DFT results

SevenNet-0 (machine-learned potential) predicts that Ti4Fe2CN (P-3m1) has a shear modulus (VRH average) of 67.54 GPa, a Hill-averaged Young's modulus of 176.7 GPa, an elastic constant C11 of 261.2 GPa, an elastic constant C12 of 128.2 GPa, an elastic constant C13 of 96.85 GPa and an elastic constant C33 of 224.9 GPa. SevenNet-0 (machine-learned potential) predicts that B1 CNb has a shear modulus (VRH average) of 135.7 GPa, a Hill-averaged Young's modulus of 353.1 GPa, an elastic constant C11 of 591.2 GPa, an elastic constant C12 of 147.6 GPa, an elastic constant C44 of 96.62 GPa and a ν_VRH of 0.301. In experiments on CNb (Fm-3m), the shear modulus is 188 GPa (B1, 300 K), the Young's modulus is 580 GPa, the C11 is 620 GPa (rock salt, single crystal), the C12 is 200 GPa (rock salt, single crystal), the C44 is 150 GPa (rock salt, single crystal) and the Poisson's ratio is 0.21 (fcc). GFN1-xTB (tight binding) gives ordered In0.25Ga0.75P0.75As0.25 (P3m1) a shear modulus (VRH average) of 34.69 GPa, a Hill-averaged Young's modulus of 89.15 GPa, an elastic constant C11 of 116.9 GPa, an elastic constant C12 of 47.64 GPa, an elastic constant C13 of 36.70 GPa and an elastic constant C33 of 147.8 GPa. PET-OMat-S+D3(BJ) (machine-learned potential) predicts that In2B3N4P (Imm2) has a shear modulus (VRH average) of 89.22 GPa, a Hill-averaged Young's modulus of 231.9 GPa, a ν_VRH of 0.299, a speed of sound (longitudinal, polycrystalline) of 7.466 km s⁻¹, a transverse acoustic velocity vT in polycrystalline form of 3.995 km s⁻¹ and a θD^el of 609.2 K. SevenNet-0 (machine-learned potential) predicts that ZrMnCoAl (F-43m) has a shear modulus (VRH average) of 29.40 GPa, a Hill-averaged Young's modulus of 82.18 GPa, an elastic constant C11 of 151.0 GPa, an elastic constant C12 of 125.5 GPa, an elastic constant C44 of 50.88 GPa and a ν_VRH of 0.398. r²SCAN predicts that cubic HgTe has a shear modulus (VRH average) of 13.68 GPa, a Hill-averaged Young's modulus of 36.83 GPa, an elastic constant C11 of 50.23 GPa, an elastic constant C12 of 34.91 GPa, an elastic constant C44 of 20.15 GPa and a ν_VRH of 0.347. In experiments on it, the shear modulus is 14.6 GPa (290 K, Hill average from single-crystal stiffnesses), the Young's modulus is 39.4 GPa (290 K, Hill average from single-crystal stiffnesses), the C11 is 54.8 GPa (zincblende, 290 K), the C12 is 38.1 GPa (zincblende, 290 K), the C44 is 21.16 GPa (single crystal, 290 K, ultrasonic) and the Poisson's ratio is 0.35 (290 K, Hill average from single-crystal stiffnesses). PBE+D3(BJ) predicts that InN (P63/mmc) has a shear modulus (VRH average) of 38.70 GPa, a Hill-averaged Young's modulus of 107.2 GPa, an energy relative to wurtzite of 330.2 meV atom⁻¹ and a ν_VRH of 0.385. WC predicts that MgZrN2 (R-3m) has a shear modulus (VRH average) of 133.1 GPa, a Hill-averaged Young's modulus of 321.5 GPa, an elastic constant C11 of 433.7 GPa, an elastic constant C12 of 94.14 GPa and an elastic constant C13 of 67.40 GPa. PET-MAD-S 1.6 (machine-learned potential) gives B12PbSn (P4/mmm) a shear modulus (VRH average) of 80.39 GPa, a Hill-averaged Young's modulus of 206.4 GPa, an elastic constant C11 of 388.8 GPa, an elastic constant C12 of 42.84 GPa, an elastic constant C13 of 44.73 GPa and an elastic constant C33 of 388.3 GPa. PET-OMAD-S (machine-learned potential) gives hexagonal O3W (P6/mmm) a shear modulus (VRH average) of 111.2 GPa, a Hill-averaged Young's modulus of 275.8 GPa, an elastic constant C11 of 371.2 GPa, an elastic constant C12 of 86.54 GPa, an elastic constant C13 of 30.94 GPa and an elastic constant C33 of 567.8 GPa. GGA-PBEsol gives GaBi (F-43m) (on the lattice of GaSb) a shear modulus (VRH average) of 21.89 GPa, a Hill-averaged Young's modulus of 59.17 GPa, an elastic constant C11 of 85.40 GPa, an elastic constant C12 of 57.18 GPa, an elastic constant C44 of 29.37 GPa and a ν_VRH of 0.352. SevenNet-0+D3(BJ) (machine-learned potential) predicts that ordered Sr0.5Ca0.5ZrO3 (Cmmm) has a shear modulus (VRH average) of 86.82 GPa, a Hill-averaged Young's modulus of 218.7 GPa, a ΔE (vs. P4/mmm phase) of -80.76 meV atom⁻¹, a ν_VRH of 0.260, a speed of sound (longitudinal, polycrystalline) of 7.393 km s⁻¹ and a transverse acoustic velocity vT in polycrystalline form of 4.212 km s⁻¹. MACE-MPA-0 (machine-learned potential) gives cubic perovskite CdO3Zr a shear modulus (VRH average) of 45.05 GPa, a Hill-averaged Young's modulus of 123.5 GPa, an elastic constant C11 of 288.2 GPa, an elastic constant C12 of 93.45 GPa, an elastic constant C44 of 25.31 GPa and a ν_VRH of 0.370. EAM (force field) predicts that AgCo2Cu (P-6m2) has a shear modulus (VRH average) of 44.38 GPa, a Hill-averaged Young's modulus of 120.5 GPa, an elastic constant C11 of 201.4 GPa, an elastic constant C12 of 124.1 GPa, an elastic constant C13 of 96.30 GPa and an elastic constant C33 of 230.1 GPa. PET-OMAD-S (machine-learned potential) gives MoN2 (P63/mmc) a shear modulus (VRH average) of 186.1 GPa, a Hill-averaged Young's modulus of 467.5 GPa, an elastic constant C11 of 480.6 GPa, an elastic constant C12 of 187.9 GPa, an elastic constant C13 of 193.6 GPa and an elastic constant C33 of 851.8 GPa. GGA-PBE predicts that trigonal Te has a shear modulus (VRH average) of 14.65 GPa, a Hill-averaged Young's modulus of 35.57 GPa, an elastic constant C11 of 28.78 GPa, an elastic constant C12 of 6.93 GPa and an elastic constant C13 of 19.62 GPa. In the lab, it shows a shear modulus of 16.7 GPa (A8), a Young's modulus of 40 GPa (hexagonal), a C11 of 32.6 GPa (at room temperature, on a single crystal), a C12 of 9 GPa (single crystal, 293 K, ultrasonic) and a C13 of 25.7 GPa (trigonal, single crystal, 298 K). PET-OMat-S (machine-learned potential) gives Ge3Si3VW2 (I4mm) a shear modulus (VRH average) of 133.8 GPa, a Hill-averaged Young's modulus of 320.0 GPa, an elastic constant C11 of 297.1 GPa, an elastic constant C12 of 131.4 GPa, an elastic constant C13 of 87.26 GPa and an elastic constant C33 of 373.8 GPa. PET-OMAD-S (machine-learned potential) predicts that Cd4CCl4 (I4/mmm) has a shear modulus (VRH average) of 14.21 GPa, a Hill-averaged Young's modulus of 39.97 GPa, an elastic constant C11 of 85.76 GPa, an elastic constant C12 of 83.25 GPa, an elastic constant C13 of 54.29 GPa and an elastic constant C33 of 88.26 GPa. CHGNet 0.3.0 (machine-learned potential) predicts that theta-TaN (P-6m2) has a shear modulus (VRH average) of 78.47 GPa, a Hill-averaged Young's modulus of 217.7 GPa, an elastic constant C11 of 372.9 GPa, an elastic constant C12 of 243.5 GPa, an elastic constant C13 of 290.9 GPa and an elastic constant C33 of 641.1 GPa. Experiment gives TaN (hexagonal) a Young's modulus of 590 GPa. SevenNet-0 (machine-learned potential) predicts that ordered Na0.75Rb0.25F (Pm-3m) has a shear modulus (VRH average) of 20.67 GPa, a Hill-averaged Young's modulus of 52.31 GPa, a maximum zone-centre phonon frequency ω_max of the modelled cell of 372.4 cm^-1 and an energy relative to the ordered Cmmm structure of 56.59 meV atom⁻¹. MACE-MPA-0 (machine-learned potential) predicts that O6PbSnSr2 (P4/mmm) has a shear modulus (VRH average) of 70.55 GPa, a Hill-averaged Young's modulus of 178.6 GPa, an elastic constant C11 of 217.2 GPa, an elastic constant C12 of 95.70 GPa, an elastic constant C13 of 67.06 GPa and an elastic constant C33 of 249.3 GPa. PET-OMat-S (machine-learned potential) gives FePdSi2Ti (I-4m2) a shear modulus (VRH average) of 57.59 GPa, a Hill-averaged Young's modulus of 154.6 GPa, an elastic constant C11 of 204.8 GPa, an elastic constant C12 of 145.7 GPa, an elastic constant C13 of 119.9 GPa and an elastic constant C33 of 293.2 GPa. PBE+D3(BJ) gives BiSbSe3 (R3m) a shear modulus (VRH average) of 25.32 GPa, a Hill-averaged Young's modulus of 62.89 GPa, an elastic constant C11 of 89.99 GPa, an elastic constant C12 of 24.54 GPa, an elastic constant C13 of 25.69 GPa and an elastic constant C33 of 48.38 GPa. PET-OMat-S (machine-learned potential) gives Fe2O6PbSn (Fm-3m) a shear modulus (VRH average) of 65.52 GPa, a Hill-averaged Young's modulus of 169.8 GPa, an elastic constant C11 of 199.6 GPa, an elastic constant C12 of 107.8 GPa, an elastic constant C44 of 83.17 GPa and a ν_VRH of 0.295. PET-OMat-S (machine-learned potential) predicts that Ag2Au3In2Sn3 (C2/m) has a shear modulus (VRH average) of 6.43 GPa and a Hill-averaged Young's modulus of 18.54 GPa. PET-MAD-S 1.6 (machine-learned potential) gives ordered Hf0.25Zr0.75Si2 (C222) a shear modulus (VRH average) of 85.13 GPa and a Hill-averaged Young's modulus of 207.1 GPa. SevenNet-l3i5 (machine-learned potential) gives ordered Sc0.25Ga0.25Al0.5N (P-42m) a shear modulus (VRH average) of 73.79 GPa, a Hill-averaged Young's modulus of 191.6 GPa, an elastic constant C11 of 217.4 GPa, an elastic constant C12 of 129.3 GPa, an elastic constant C13 of 128.7 GPa and an elastic constant C33 of 218.6 GPa. GGA-PBE predicts that Ge2Si (P3m1) has a shear modulus (VRH average) of 53.14 GPa, a Hill-averaged Young's modulus of 127.0 GPa, an elastic constant C11 of 146.7 GPa, an elastic constant C12 of 34.64 GPa and an elastic constant C13 of 26.36 GPa. PET-MAD-S 1.6 (machine-learned potential) gives C3GePb4 (Amm2) a shear modulus (VRH average) of 30.51 GPa, a Hill-averaged Young's modulus of 78.80 GPa, a ν_VRH of 0.291, a speed of sound (longitudinal, polycrystalline) of 3.430 km s⁻¹, a transverse acoustic velocity vT in polycrystalline form of 1.861 km s⁻¹ and a θD^el of 220.3 K. SevenNet-0 (machine-learned potential) gives EuPbS2 (R-3m) a shear modulus (VRH average) of 24.51 GPa, a Hill-averaged Young's modulus of 62.95 GPa, an elastic constant C11 of 79.53 GPa, an elastic constant C12 of 26.96 GPa, an elastic constant C13 of 38.32 GPa and an elastic constant C33 of 71.60 GPa. PET-OMAD-S+D3(BJ) (machine-learned potential) predicts that GeN2Zn (R3m) has a shear modulus (VRH average) of 78.76 GPa, a Hill-averaged Young's modulus of 204.2 GPa, an elastic constant C11 of 291.9 GPa, an elastic constant C12 of 117.8 GPa, an elastic constant C13 of 89.45 GPa and an elastic constant C33 of 324.3 GPa. SevenNet-0 (machine-learned potential) predicts that MgZnSn2O6 (R3) has a shear modulus (VRH average) of 51.06 GPa, a Hill-averaged Young's modulus of 136.9 GPa, an elastic constant C11 of 254.8 GPa, an elastic constant C12 of 124.8 GPa, an elastic constant C13 of 89.00 GPa and an elastic constant C33 of 194.2 GPa.